Calculated properties

As measured, LiNiO2 (R-3m) has a band gap of 0.4 eV (powder). LiNiO2 in P21/c, monoclinic (double counting: following, kelvin: 600) was studied in PBEsol+DMFT at 600 K, paramagnetic, where its calculated energy gap of the paramagnetic state from dynamical mean-field theory equals 0.3 eV, its largest long-lived local moment along one axis in paramagnetic DMFT equals 1.0 μB and its largest single-axis instantaneous local moment from dynamical mean-field theory equals 1.36 μB.